MgIr2O6 [P42/mnm]
functional: r2SCAN meta-GGA
average on-site IFC (Mg): 194 N/m
average on-site IFC (Ir): 637 N/m
average on-site IFC (O): 261 N/m

β-molybdic anhydride
functional: r2SCAN meta-GGA
remark: without LO-TO splitting
highest Γ-point phonon frequency: 1031 cm^-1
experiment: MoO3 (orthorhombic alpha, Pnma): highest zone-centre phonon 996 cm⁻¹ (300 K, micro-Raman)

monoclinic TiCu3Cs2F12 [P21/c, #14]
functional: r2SCAN meta-GGA
u_rms(Ti) along a at 298 K: 0.095 angstrom
rms displacement u_rms of Ti along [010] at T = 298 K: 0.116 angstrom
root-mean-square displacement of titanium along the c axis at 298 K: 0.110 angstrom
u_rms(F) along a at 298 K: 0.156 angstrom
rms displacement u_rms of F along [010] at T = 298 K: 0.149 angstrom
root-mean-square displacement of fluorine along the c axis at 298 K: 0.146 angstrom

monoclinic NbCs2F6 [C2/m, #12]
functional: r2SCAN meta-GGA
enthalpy of formation: -3.28 eV/atom